First-principles data

| compound | symmetry | system | functional | remark | result | lab value |
|---|---|---|---|---|---|---|
| W2Mo2S5Se3 | - | sheet | DFT-r2SCAN | doubtful | directionally averaged hole effective mass (harmonic mean) 2.852 m_0 | - |
| chalcopyrite CuAlS2 | I-42d | +4.5% uniaxial strain along [100], other dimensions held | DFT-PBE | - | directionally averaged hole effective mass (harmonic mean) 0.755 m_0; uniaxial tensile stress (negative in compression) 4.493 GPa | unstrained CuAlS2 (I-42d): hole mass 1.1 m_e (single crystal, heavy holes, topmost valence band V1, from exciton translation mass 1.0-1.3, exciton reflectivity analysis) |
| PdPtCo2O4 | C2/m, No. 12 | +1% uniaxial deformation along [001] | DFT-PBE | - | cell length a 12.01 Å; lattice constant b 2.850 Å; c-axis lattice parameter 4.994 Å; density 9.481 g/cc; nearest-neighbor distance averaged over all atoms 1.936 Å; shortest Pt–neighbor distance in the first coordination shell 2.003 Å | - |
| CdInAlO4 | R3m, No. 160 | -2% uniaxial deformation along [11-20] | DFT-PBEsol | - | strain-induced change in total energy 2.230 meV atom⁻¹; uniaxial tensile stress (negative in compression) -2.858 GPa | - |
| ScGaN2 | R-3m | - | DFT-PBE | - | modulus of rigidity (Hill average) 118.5 GPa; Young's modulus E in the Hill approximation 296.9 GPa; single-crystal elastic constant C11 399.6 GPa; single-crystal elastic constant C12 118.2 GPa; single-crystal elastic constant C13 84.31 GPa | - |
| CaAu5 | F-43m, No. 216 | - | DFT-PBEsol | - | electronic DOS in a window of about ±0.2 eV centered on the Fermi energy 0.311 states/eV per atom | - |
| TiWTe8 | P422 | +1.2% biaxial strain in the (001) plane | DFT-PBEsol | doubtful | strain-induced change in total energy 2.587 meV atom⁻¹ | - |
| wurtzite CdTe | P63mc, No. 186 | - | DFT-PBEsol | - | volume 34.4 Å^3/atom | CdTe (F-43m): volume 34.01 Å³/atom (diffraction) |
| MgHg5S3Se3 | P3m1, No. 156 | - | DFT-PBE | - | enthalpy of formation -0.36 eV atom⁻¹ | - |
| Mg5CdO6 | C2/m | - | DFT-PBE | - | volume 10.3 Å^3/atom | - |
| AlInPAs | R3m | +0.8% biaxial strain in the (11-20) plane | DFT (LDA) | - | me* 0.08 m_0 | - |
| BaCrB3O7 | Cmme, No. 67 | - | DFT-r2SCAN | - | magnetic moment per atom 0.25 μB/atom | - |
| NaSbS3 | R3c, No. 161 | - | HSE06@PBE | - | theoretical minimum direct band gap 0.937 eV | - |
| ScNbO4 | P-4m2, No. 115 | at 6 GPa | DFT-PBEsol | - | lowest ω_opt(Γ) (< 0 if imaginary) -128.4 cm^-1; average ε∞ 6.889 | - |
| t-Te | - | -1% uniaxial deformation along [11-20] | PBE+D3 | - | strain-induced change in total energy 0.324 meV atom⁻¹; uniaxial tensile stress (negative in compression) -0.314 GPa | - |
| half-Heusler ScNiBi | F-43m, No. 216 | - | DFT-PBE | - | volume 20.3 Å^3/atom | - |
| fluorite-type AuGa2 | - | - | revPBE+D3(BJ) | - | electronic DOS in a window of about ±0.2 eV centered on the Fermi energy 0.305 states/eV per atom; mean Fermi velocity ⟨vF⟩ 11.18 10⁵ m/s | - |
| Li2CoCl4 | Cmmm | +1% uniaxial strain along [010] | DFT-PBEsol | - | volume 18.0 Å^3/atom | - |
| RhCu3Al8 | C2, No. 5 | - | DFT-PBEsol | - | ⟨dNN⟩ (Rh site, 10-fold coordination) 2.545 Å | - |
| Sr2HfMnO6 | I4/m, No. 87 | - | DFT-PBEsol | - | magnetic moment per atom 0.30 μB/atom | - |
| Cs5RbCl6 | P2/m | - | AM05 | - | me* 0.36 m_0 | - |
| FePtNi6 | P4/mmm, No. 123 | - | PET-OMat-S (machine-learned potential) | without LO-TO splitting | maximum zone-center phonon frequency (no LO-TO splitting) 273 cm^-1 | - |
| Ti6AlSiC4 | P-6m2, No. 187 | - | optB88-vdW | - | volume 12.4 Å^3/atom | - |
| MoSeTe | P-6m2, No. 187 | - | DFT-r2SCAN | - | me* 0.71 m_0 | - |
| CdHgSeTe | P3m1 | -1.5% uniaxial strain along [0001] | DFT-PBEsol | - | cell length a 4.482 Å; c-axis lattice parameter 7.191 Å; density 6.898 g/cc; nearest-neighbor distance averaged over all atoms 2.693 Å; shortest Hg–neighbor distance in the first coordination shell 2.657 Å; longest center-to-vertex distance in the Hg coordination polyhedron 2.777 Å | - |
| NiGa2O4 | I4/mmm, No. 139 | - | DFT-r2SCAN | - | density 5.976 g/cc; nearest-neighbor distance averaged over all atoms 1.814 Å; cell length a 3.785 Å; c-axis lattice parameter 10.17 Å; Ga-site bond distance averaged over the first neighbor shell 1.755 Å | - |
| InAuN2 | R-3m, No. 166 | - | DFT-PBE | - | electronic DOS in a window of about ±0.2 eV centered on the Fermi energy 0.577 states/eV per atom; mean Fermi velocity ⟨vF⟩ 5.020 10⁵ m/s | - |
| In2GaAlP4 | R3m, No. 160 | at the lattice parameters of In2GaAlAs4 | DFT-PBEsol | - | theoretical E_gap 0.33 eV | unstrained Al0.25Ga0.25In0.5P (alloy, F-43m): band gap 2.25 eV (disordered alloy, at direct-indirect crossover composition) |
| Mg4Se3S | Pm-3m | +1.2% shear strain between [001] and [110] | PBE0@PBE | - | theoretical minimum direct band gap 3.388 eV | - |
| SnSi2 | I-4m2, No. 119 | -0.75% equibiaxial strain in (001) | DFT (LDA) | - | volume 23.4 Å^3/atom | - |
| CrPtAs | P-62m, No. 189 | at the lattice parameters of CrNiAs | DFT-r2SCAN | - | magnetic moment per atom 1.04 μB/atom | - |
| MoSn3S8 | R-3m, No. 166 | -3.6% equibiaxial strain in (11-20) | DFT-PBE | - | ε⊥ (normal to the (11-20) plane) 2.681 % | - |